First-principles data

With DFT-r2SCAN, we obtain for CsAc2CuSeS3 (No. 63) a cell volume per atom of 30.5 Å3/atom. With r2SCAN+rVV10, we obtain for CsAgHfS3 (Cmcm) a cell volume per atom of 24.7 Å3/atom. Calculations on TlSe (No. 225) with DFT-r2SCAN yield a cell volume per atom of 27.2 Å3/atom. In experiments on TlSe (I4/mcm), the volume is 28.02 Å³/atom (diffraction). With r2SCAN+rVV10, we obtain for LiOsAs (P4/nmm) a cell volume per atom of 16.3 Å3/atom. With DFT-r2SCAN, we obtain for ZnAl2 (No. 164) a cell volume per atom of 15.5 Å3/atom. With DFT-r2SCAN, we obtain for Sr3SnSe2S2 (No. 8) a cell volume per atom of 29.3 Å3/atom. With r2SCAN+rVV10, we obtain for hexagonal K3Sb a cell volume per atom of 42.0 Å3/atom. Measurements on it find a volume of 42.02 Å³/atom (diffraction). With r2SCAN+rVV10, we obtain for RbHgBr3 (Pnma) a cell volume per atom of 33.2 Å3/atom. With DFT-r2SCAN, we obtain for CaMn5As4 (No. 164) a cell volume per atom of 20.1 Å3/atom. Calculations on CaGeI4 (No. 11) with optB88-vdW yield a cell volume per atom of 38.3 Å3/atom. Calculations on SICl2 (No. 12) with r2SCAN+rVV10 yield a cell volume per atom of 33.2 Å3/atom. With r2SCAN+D4, we obtain for P-Cu2WS4 a cell volume per atom of 21.7 Å3/atom. With DFT-r2SCAN, we obtain for RbScSi (No. 129) a cell volume per atom of 31.8 Å3/atom. Calculations on BiAsO3 (No. 14) with HSE06+D3 yield a cell volume per atom of 15.0 Å3/atom. Calculations on SiO2 (No. 31) with r2SCAN+rVV10 yield a cell volume per atom of 14.8 Å3/atom. When SiO2 (P3221) is measured, the volume is 12.55 Å³/atom (diffraction). Calculations on NdZnSbO (No. 129) with DFT-HSE06 yield a cell volume per atom of 20.9 Å3/atom. Calculations on Li4Cu2AlSn (No. 115) with DFT-r2SCAN yield a cell volume per atom of 14.4 Å3/atom. With DFT-r2SCAN, we obtain for CuZr3Te6 (P31m) (no spin) a cell volume per atom of 28.8 Å3/atom. Calculations on Cd2Nb2O7 (No. 46) with DFT-r2SCAN yield a cell volume per atom of 12.8 Å3/atom. In the lab, Cd2Nb2O7 (Fd-3m) shows a volume of 12.67 Å³/atom (diffraction). Calculations on CaPaP2 (No. 166) with DFT-r2SCAN yield a cell volume per atom of 23.8 Å3/atom. With r2SCAN+rVV10, we obtain for Cs3K2AuSb2 (No. 194) a cell volume per atom of 43.9 Å3/atom. Calculations on Mo4Ni3Al5B4 (Pmm2) with DFT-r2SCAN yield a cell volume per atom of 11.5 Å3/atom. Calculations on LiCuPdO2 (No. 63) with DFT-r2SCAN yield a cell volume per atom of 10.1 Å3/atom. With DFT-r2SCAN, we obtain for YRh2Si2 (No. 139) a cell volume per atom of 16.2 Å3/atom.